Calculated properties

crystal	symmetry	lab value	method	remark	result
AlB2-type NbB2	P6/mmm	formation enthalpy -198 kJ/mol (298 K, calorimetry)	PET-OMATPES (a learned potential that was trained on r2SCAN), at its own relaxed structure and not DFT's	-	E_form -0.71 eV per atom
alpha-ThC2	-	volume 14.69 Å³/atom (diffraction)	rev-vdW-DF2	-	V/N 15.4 A^3/atom
CsGeB3O7	Pna21, no. 33	a = 9.542, b = 9.823, c = 7.009 Å (293 K, diffraction, on the paper's own axes)	revTPSS	-	a 9.682 Å; cell parameter along the b axis 10.047 Å; lattice parameter c 7.059 Å
tetragonal NaBH4	P42/nmc, no. 137	-	revTPSS	in the model cell's axes, which needn't be the real crystal's	elastic tensor component C11 39.3 GPa; elastic tensor component C12 5.7 GPa; elastic tensor component C13 9.9 GPa; elastic tensor component C33 43.8 GPa; elastic tensor component C44 8.4 GPa; elastic tensor component C66 7.3 GPa